Simulation summary

rock-salt BaSe (space group Fm-3m) by PBEsol → mean electron effective mass 0.39 m_e
c-boron monophosphide, under 2 GPa pressure by GFN1-xTB (tight binding) → mean electron effective mass 0.52 m_e; vs measured: BP (zincblende, F-43m) at ambient pressure: electron mass = 0.67 m_e (300 K)
SnSi3O8 (space group Immm) by PBEsol → mean electron effective mass 0.34 m_e
AlBNAs (space group R3m) by PBE+rVV10L (remark: doubtful: the gap is so narrow that the bands may be inverted) → mean electron effective mass 0.35 m_e
AgAuS (space group Cmcm) by PBEsol → mean electron effective mass 0.11 m_e
zinc-blende ZnS (space group F-43m), +1.5% biaxial strain in the (001) plane by WC → mean electron effective mass 0.16 m_e; vs measured: unstrained ZnS (zincblende, F-43m): electron mass = 0.34 m_e (average mass at zone centre)
wurtzite MgTe (space group P63mc) by PW91 → mean electron effective mass 0.17 m_e
cubic barium difluoride (space group Fm-3m) by GLLB-SC → mean electron effective mass 0.52 m_e
RbBiS2 (space group R-3m) by LDA → mean electron effective mass 0.22 m_e
CaAgTeF (space group P4/nmm) by PBEsol → mean electron effective mass 0.21 m_e
3C-carborundum, biaxial ε∥ = +1%, (110) plane by SCAN → mean electron effective mass 0.29 m_e; vs measured: unstrained SiC (zincblende, F-43m): electron mass = 0.31 m_e
B4 zinc(II) oxide, under 4 GPa pressure by PBE+D3(BJ) → mean electron effective mass 0.15 m_e; vs measured: ZnO (P63mc) at ambient pressure: electron mass = 0.24 mₑ
lanthanum oxytelluride (La2O2Te) (space group I4/mmm) by PBE → mean electron effective mass 0.60 m_e
calcium metatantalate (CaTa2O6) (space group P-31m) by PBEsol → mean electron effective mass 1.32 m_e
barium carbonate (BaCO3) (space group R3m), +4.5% [0001] uniaxial strain, lateral dimensions fixed by PBEsol → mean electron effective mass 0.82 m_e
ScAlN2 (space group R-3m), biaxial ε∥ = +0.8%, (0001) plane by GLLB-SC → mean electron effective mass 0.42 m_e